compound; symmetry; system; functional; result; measured
Th2SiGe; #26; -; r2SCAN+SOC; density of electronic states g(E) within roughly 0.2 eV on either side of the Fermi level 0.451 states/eV per atom; -
SnGeSi6; #160; neutral V_Ge defect, 32-atom cell; rSCAN; theoretical ε(lowest unoccupied) − ε(highest occupied) 0.000 eV; -
K3TaNb2O9; #38; neutral H_i defect, 30-atom cell; DFT-HSE06; "theoretical largest spacing between adjacent energy levels near the Fermi level 3.022 eV; theoretical ε(lowest unoccupied) − ε(highest occupied) 0.000 eV"; -
Al8C3SiGe2; Cm; -; PET-MAD-S 1.6 (machine-learned potential); largest normal-mode wavenumber at the simulation cell's Brillouin-zone center 771.3 cm^-1; -
LiAg2Ga; Fm-3m; neutral Ag-on-Li antisite, 32-atom cell, from the pure elements; DFT-PBEsol; formation energy E_f 0.93 eV; -
AlIn3P2As2; #6; -; DFT-PBEsol; "average distance from In to its 4 nearest neighbors 2.588 Å; average distance from Al to its 4 nearest neighbors 2.422 Å"; -
LiAgSnAs2; #115; -; DFT-r2SCAN; density of electronic states g(E) within roughly 0.4 eV on either side of the Fermi level 0.125 states/eV per atom; -
Be3ZnS2Se2; #160; (11-20) face, 3.6 Å film; DFT-HSE06; EA 2.33 eV; -
Ga2Al3PSb4; #160; (11-20) face, 6.4 Å film; DFT-r2SCAN; EA 4.79 eV; -
MgCu2O3; Pmmn; -; DFT-PBE; "cell parameter a 4.066 Å; unit-cell parameter b 9.508 Å; unit cell dimension c 3.244 Å; D_calc 5.279 g/cc; mean NN distance 1.948 Å; minimum interatomic distance 1.912 Å"; a = 4, b = 9.35, c = 3.19 Å (diffraction, on the paper's own axes)
MgZnCl4; #115; Se_Cl defect (next to 2 Zn), 3.12% Se; DFT (LDA); "total spin moment m_s of the cell 1 μ_B; max. atomic spin moment m_s 0.793 μ_B"; -
AgCrS2; #160; (11-20) face, 6.9 Å film; DFT (LDA); net spin moment 0.75 μB/atom; -